{"formula": "Y2SiTe", "sg": "R3m", "xc": "HSE", "calculated band gap [eV]": 0.0}
{"formula": "monoclinic C4H6NO5Rh", "sg": "P2_1/c, #14", "xc": "r2SCAN+rVV10", "calculated band gap [eV]": 1.4}
{"formula": "rocksalt PbPo", "xc": "r2SCAN+rVV10", "calculated band gap [eV]": 0.6}
{"formula": "LiPtIn2", "sg": "Fm-3m", "xc": "r²SCAN", "calculated band gap [eV]": 0.0}
{"formula": "orthorhombic Cs2 Mo1 Ni1 Se4", "sg": "Fddd, #70", "xc": "HSE", "calculated band gap [eV]": 1.4}
{"formula": "orthorhombic In1 Pt3 Rh1", "sg": "Cmcm, #63", "xc": "HSE", "calculated band gap [eV]": 0.0}
{"formula": "monoclinic Ga2 I8 Na1", "sg": "C2/m, #12", "xc": "HSE", "calculated band gap [eV]": 0.0}
{"formula": "orthorhombic Au1 La1 Se2 Sr1 Te1", "sg": "Cmcm, #63", "xc": "HSE", "calculated band gap [eV]": 1.7}
{"formula": "BiMnIn2Se6", "sg": "C2/c", "xc": "HSE", "calculated band gap [eV]": 0.0}
{"formula": "tetragonal F5 Rb2 V1", "sg": "P4/mmm, #123", "xc": "HSE", "calculated band gap [eV]": 3.8}
{"formula": "cubic Hf1 Mo1 Pt1 Zr1", "sg": "F-43m, #216", "xc": "r²SCAN", "calculated band gap [eV]": 0.0}
{"formula": "rhombohedral Co1 N6 Na3 O12", "sg": "R-3, #148", "xc": "HSE", "calculated band gap [eV]": 4.2}
{"formula": "orthorhombic F6 In1 Mg1 Rb1", "sg": "Imma, #74", "xc": "HSE", "calculated band gap [eV]": 6.9}
{"formula": "Cs4AmO6", "sg": "R-3c", "xc": "r²SCAN", "calculated band gap [eV]": 1.5}
{"formula": "rhombohedral Cd1 F6 Ni1", "sg": "R-3, #148", "xc": "HSE", "calculated band gap [eV]": 4.0}
{"formula": "orthorhombic Li1 S4 Sc1 Zr1", "sg": "Imma, #74", "xc": "HSE", "calculated band gap [eV]": 1.9}
{"formula": "orthorhombic Se5 Y2 Zr1", "sg": "Pnma, #62", "xc": "HSE", "calculated band gap [eV]": 1.6}
{"formula": "trigonal O8 Rb3 Ru2 Tl1", "sg": "P-3m1, #164", "xc": "r²SCAN", "calculated band gap [eV]": 1.2}
{"formula": "orthorhombic Cu2 Ge1 Se4 Sr1", "sg": "Pmn2_1, #31", "xc": "HSE", "calculated band gap [eV]": 1.7}
{"formula": "monoclinic Li4 N6 Si2 Sr3", "sg": "C2/m, #12", "xc": "HSE", "calculated band gap [eV]": 3.2}
{"formula": "WSeS", "sg": "P-3m1", "observed": "WSeS (P3m1): optical gap = 1.89 eV (film, 1 layer, 4 K, reflectance contrast and photoluminescence)", "xc": "GW (G0W0@r2SCAN)", "calculated band gap [eV]": 1.4}
{"formula": "rhombohedral Bi6 Ir1 O12", "sg": "R-3, #148", "xc": "HSE", "calculated band gap [eV]": 1.5}
{"formula": "orthorhombic Fe3 Mn1 O16 P4", "sg": "Pmn2_1, #31", "xc": "HSE", "calculated band gap [eV]": 3.2}
{"formula": "orthorhombic Ge1 O4 V1", "sg": "Cmmm, #65", "xc": "HSE", "calculated band gap [eV]": 3.0}